Computed values

Pb$_6$S$_5$Te [No. 164], neutral vacant sulfur site (site 3 of 3), supercell of 36 atoms | r2SCAN | mean outward relaxation of the nearest neighbours around the defect -0.070 Å | largest host-atom relaxation distance 0.093 Å
In$_2$V$_4$CN [No. 164], phosphorus replacing carbon, sublattice concentration 1/4 | HSE06 | substitution energy 0.38 eV
Ca2SnTe3 [P-3m1] | optB86b-vdW (remark: doubtful: it includes the strain energy of another functional's geometry) | enthalpy of formation -1.22 eV atom⁻¹
intermetallic ZrNi$_8$Zn$_3$ [No. 156], neutral vacant zinc site (next to 12 Ni and 4 Zn), pure-element reservoirs, 36-atom supercell | r2SCAN | E$_{form}$ 1.91 eV
Mo$_2$Nb$_2$S$_3$Se$_5$ [No. 156], antimony replacing selenium (site 2 of 5), sublattice concentration 1/15 | HSE06 | near-Fermi-level density of states (DOS, window half-width ≈ 0.4 eV) 0.501 states/eV per atom
titanium tungsten germanide (Ti$_4$WGe$_3$) [No. 15] | r2SCAN | cell parameter a 11.15 Å | cell length b 9.915 Å | lattice parameter c 5.110 Å
CoPt5 [Amm2], neutral Pt vacancy (site 1 of 5), 36-atom cell | PBEsol | near-Fermi-level density of states (DOS, window half-width ≈ 0.4 eV) 1.379 states/eV per atom | spin polarization near the Fermi level -32.17 % | net magnetic moment of the simulation cell (spin only) 21.92 μB | largest local spin magnetic moment μ$_{spin}$ 2.169 μB
intermetallic TaPd$_2$ [No. 71], sodium replacing tantalum, sublattice concentration 1/9 | r2SCAN+SOC (remark: doubtful: it includes the strain energy of another functional's geometry) | substitution energy 2.04 eV
BP [No. 194] | HSE06 | computed VBM–CBM gap 1.13 eV; vs measured: BP (F-43m): band gap = 2.0 eV (300 K)
MoInO4 [Cmmm], (010) surface, 6.8 Å film | GAM | electron work function 4.97 eV
MgFe6Ge4 [R-3m], (10-11) surface, 8.4 Å film | r2SCAN | near-Fermi-level density of states (DOS, window half-width ≈ 0.2 eV) 0.514 states/eV per atom | spin polarization near the Fermi level -9.66 % | largest local spin magnetic moment μ$_{spin}$ 2.951 μB
barium oxide (Ba$_3$O$_2$) [No. 109], (110)-oriented surface, d$_{slab}$ = 8.2 Å | PBEsol | surface formation energy 0.26 J/m^2
beta-NbBiO$_4$, tantalum replacing niobium (site 2 of 2), sublattice concentration 1/4 | PBEsol | computed maximum bandgap in the neighbourhood of the Fermi energy 2.551 eV | computed gap between the highest occupied and lowest unoccupied levels 2.551 eV; vs measured: undoped NbBiO4 (P-1): band gap = 3.36 eV (powder, diffuse reflectance)
C$_2$NH$_8$Br [No. 11], tellurium replacing bromine, sublattice concentration 1/4 | MVS | net magnetic moment of the simulation cell (spin only) 0.995 μB | largest local spin magnetic moment μ$_{spin}$ 0.469 μB
vanadium phosphide (VP$_4$), (001)-oriented film, ≈8-Å-thick layer | LDA | near-Fermi-level density of states (DOS, window half-width ≈ 0.2 eV) 0.594 states/eV per atom
Sc$_6$Ge$_2$PTe$_3$ [No. 12] | r2SCAN+D3(BJ)-ATM+SOC | computed VBM–CBM gap 0.00 eV
NiMn2O4 [Imma] | MS1 | largest local spin magnetic moment μ$_{spin}$ 4.274 μB
copper antimonide (Cu$_5$Sb), (010)-oriented film, ≈8-Å-thick layer | HSE06 | electron work function 4.37 eV
Sc$_5$As$_4$Se [No. 87] | PET-OMat-S (machine-learned potential) | second-order elastic constant C$_{44}$ 39.11 GPa | Poisson's ratio from the Hill-averaged bulk and shear moduli 0.239 | longitudinal sound velocity v$_l$ (polycrystalline) 5.616 km s⁻¹ | transverse elastic wave velocity in the polycrystal 3.288 km s⁻¹ | Debye characteristic temperature from elastic data 395.6 K
intermetallic V$_2$MoCo [No. 225] | PBEsol | near-Fermi-level density of states (DOS, window half-width ≈ 0.4 eV) 1.069 states/eV per atom | spin polarization near the Fermi level 23.66 % | largest local spin magnetic moment μ$_{spin}$ 0.708 μB
intermetallic Ba$_2$AuZn$_3$ [No. 69], neutral vacant barium site (next to 2 Au and 10 Zn), supercell of 36 atoms | r2SCAN | near-Fermi-level density of states (DOS, window half-width ≈ 0.4 eV) 0.659 states/eV per atom
Mo5Ag [P2/m], (100) surface, 8.0 Å film | r2SCAN | electron work function 3.96 eV
TiP2O6F2 [P-3m1] | LDA (remark: doubtful) | electron effective mass m* 1.30 m₀
Y3Zr2N4 [P-3m1] | r2SCAN+rVV10 | near-Fermi-level density of states (DOS, window half-width ≈ 0.4 eV) 0.379 states/eV per atom